DFT results

Q: What does r²SCAN+D3(BJ)-ATM+SOC give for V5P3 (P63/mcm)?
A: The electronic density of states near the Fermi level (within about 0.4 eV) is 0.823 states/eV per atom.

Q: What does PBEsol give for the (110) Ca5Zn4Ga surface (P4/mmm) (10.2 Å slab)?
A: The work function φ is 3.09 eV.

Task: estimate the SCAN+rVV10 result for 2H-tantalum disulphide.
Answer: electronic density of states near the Fermi level (within about 0.4 eV) 0.610 states/eV per atom

Task: estimate the r2SCAN result for Cu-site Au (next to 6 Ag and 6 Cu) in Ag2Cu7 (R-3) (substituted fraction x = 1/28).
Answer: lattice parameter a 4.614 Å, lattice parameter c 19.13 Å, average nearest-neighbor distance at the 12-coordinate dopant site 2.709 Å and relative change in volume per atom 1.653 %

Q: What does r²SCAN+D3(BJ) give for AlGa4P2As3 (Cm)?
A: The hole effective mass (harmonic mean over directions) is 0.208 mₑ.

As measured, SnSe (orthorhombic (GeS-type, Pnma)) has an electron affinity of 4.03 eV ((100) face, photoemission plus optical absorption).
Q: What does HSE06 give for a 2D form of α-stannous selenide (layer count 1)?
A: The electron affinity χ is 3.13 eV.

Task: estimate the MS2 result for a neutral O vacancy defect (next to 1 Hf and 2 Sn) in HfSn2GeO8 (P-4m2) (vs. pure elements, 24 atoms/cell) (remark: doubtful: it includes the strain energy of another functional's geometry).
Answer: formation energy E_f 4.41 eV

Q: What does PET-MAD-S 1.6 (machine-learned potential) give for La3AlGa3 (Imm2)?
A: The incompressibility is 57 GPa.

Task: estimate the BEEF-vdW result for Co4SiGe3 (Cm).
Answer: electronic density of states near the Fermi level (within about 0.4 eV) 0.727 states/eV per atom and E_mix (ref. CoGe and CoSi, both C2/m) 22.09 meV atom⁻¹

Task: estimate the r²SCAN+SOC result for a neutral Sb vacancy defect in La2YSb2 (P4/mbm) (vs. pure elements, 30 atoms/cell) (remark: doubtful: it includes the strain energy of another functional's geometry).
Answer: formation energy E_f 4.04 eV

Task: estimate the HSE06 result for a sheet of In3GaSe4.
Answer: calculated VBM–CBM gap 2.31 eV

Task: estimate the PET-OMAD-S (machine-learned potential) result for the (110) surface of MgTaIr2 (P4/mmm) (4.2 Å film).
Answer: surface energy σ 2.18 J/m2

Task: estimate the rev-vdW-DF2 result for a neutral Cu-on-Ag antisite (next to 8 Ag and 4 Cu) in Ag4Cu (I4/mmm) (25-atom host supercell, Cu-rich regime) (remark: doubtful: it includes the strain energy of another functional's geometry).
Answer: formation energy E_f 0.24 eV

Q: What does MS-B86bl give for PdPtGe (P4/nmm)?
A: The calculated VBM–CBM gap is 0.00 eV.

Q: What does PBEsol give for Ta2Mn3Ge (R-3m)?
A: The electronic density of states near the Fermi level (within about 0.4 eV) is 0.953 states/eV per atom, the spin polarization near the Fermi level is 45.99 % and the maximum local spin moment is 1.119 Bohr magnetons.

Task: estimate the HSE06 result for Zr-site Sc in Hf3Zr2Ge3 (P63/mcm) (substituted fraction x = 1/8) (remark: doubtful).
Answer: energy of substitution 0.05 eV

Q: What does r2SCAN give for a neutral Cl self-interstitial in CsCaMnCl6 (C2) (vs. pure elements, 27 atoms/cell)?
A: The formation energy E_f is -0.37 eV.

Task: estimate the HSEsol result for AlNbO4 (aluminum orthoniobate) (P2/c).
Answer: calculated max. energy gap near E_F 4.693 eV and calculated highest occupied to lowest unoccupied eigenvalue gap 4.693 eV

Task: estimate the PBEsol result for a neutral Cl-on-Br antisite in Cs4Cl3Br (I4/mmm) (32-atom host supercell).
Answer: mean outward displacement of first-shell atoms from the defect site -0.062 Å and greatest distance moved by any host atom 0.069 Å

Task: estimate the r2SCAN result for a neutral Hg-on-Zn antisite (site 4 of 5) in Hg3Zn5S4Se4 (Pm) (32-atom cell).
Answer: mean outward displacement of first-shell atoms from the defect site 0.176 Å and greatest distance moved by any host atom 0.187 Å

Task: estimate the MACE-MPA-0 (machine-learned potential) result for Si-site Ni (4-fold site) in Pt2Si3 (P63/mmc) (substituted fraction x = 1/18).
Answer: energy of substitution 0.19 eV

Task: estimate the MACE-MPA-0 (machine-learned potential) result for Hf3Ti3CoSb2 (P-62m).
Answer: mean atomic volume 19.1 Å³ per atom

Task: estimate the HSE06 result for CsRb3Pd2Se4 (Cm).
Answer: shear modulus (VRH average) 12.93 GPa, VRH Young's modulus 33.60 GPa, E_mix (ref. Rb2PdSe2 and Cs2PdSe2, both Immm) 4.056 meV atom⁻¹, Poisson's ratio (Voigt–Reuss–Hill average) 0.299, longitudinal sound velocity v_l (polycrystalline) 3.011 km s⁻¹ and isotropic aggregate V_S 1.613 km s⁻¹

Task: estimate the LDA result for the (11-20) surface of Ca2NCl (calcium nitride chloride) (P63/mmc) (9.0 Å slab) (remark: doubtful: it includes the strain energy of another functional's geometry).
Answer: surface energy σ 1.14 J/m2

Task: estimate the PBEsol result for the (110) Tl2TiCl2Br4 surface (C2/m) (11.5 Å slab).
Answer: ionisation energy 6.52 eV

Q: What does PET-OMat-S (machine-learned potential) give for CoAuSn6 (R-3)?
A: The incompressibility is 56 GPa.

Q: What does PBEsol give for the (100) SrCoSi surface (P4/nmm) (9.7 Å slab)?
A: The surface energy σ is 1.21 J/m2.

Task: estimate the r²SCAN+SOC result for Pd6Ga8Al (R-3).
Answer: electronic density of states near the Fermi level (within about 0.4 eV) 0.234 states/eV per atom

Task: estimate the HSE06 result for the (110) Li2CaBr4 surface (C2/m) (12.1 Å slab).
Answer: surface energy σ 0.21 J/m2

Q: What does r2SCAN give for Ni-site Zn in SrVNiAs2 (I-4m2) (substituted fraction x = 1/5)?
A: The electronic density of states near the Fermi level (within about 0.4 eV) is 0.367 states/eV per atom, the spin polarization near the Fermi level is 67.85 %, the M_tot per cell is 7.003 Bohr magnetons and the maximum local spin moment is 1.736 Bohr magnetons.

Task: estimate the r²SCAN+D4 result for a neutral N self-interstitial in β-gallium mononitride (32-atom host supercell).
Answer: M_tot per cell 1 Bohr magnetons and maximum local spin moment 0.456 Bohr magnetons

Task: estimate the r²SCANh result for CdHg2Se3 (Cc).
Answer: calculated max. energy gap near E_F 0.388 eV and calculated highest occupied to lowest unoccupied eigenvalue gap 0.388 eV